## Be2CdZn2S5 [R3m], at 16 GPa
DFT (PBEsol) results
remark: without LO-TO splitting
highest Γ-point phonon frequency: 713 cm⁻¹

## dolomite-type BaB2TiO6
PET-MAD-S 1.6 (machine-learned potential) results
cell volume per atom: 12.0 A^3/atom
measured: volume 11.92 Å³/atom (diffraction)

## orthorhombic Ga2Al2As3Sb [#35], +3% uniaxial strain along [010], other dimensions held
MN15 results
theoretical smallest direct gap: 2.128 eV
total energy per atom referenced to zero strain: 7.984 meV atom⁻¹
uniaxial tensile stress (negative in compression): 3.621 GPa

## hexagonal RbAgS [#187]
DFT (PBEsol) results
bulk elastic modulus: 37 GPa

## hexagonal Mg4IrPdIn2 [#187]
SG4 results
theoretical band gap: 0.00 eV

## CaN2Cl2 [C2/m], +0.8% biaxial strain in the (001) plane
rVV10 results
remark: without LO-TO splitting
highest Γ-point phonon frequency: 2311 cm⁻¹

## triclinic P2Te2SeS [#2]
DFT (r2SCAN) results
harmonic mean of the directional hole effective masses: 0.941 m_0
Voigt–Reuss–Hill shear modulus: 7.28 GPa
VRH Young's modulus: 17.66 GPa
Poisson's ratio (Hill): 0.213
polycrystalline longitudinal sound velocity: 2.216 km/s

## Na2TaBiO6 [R3]
mBJ results
theoretical smallest direct gap: 2.678 eV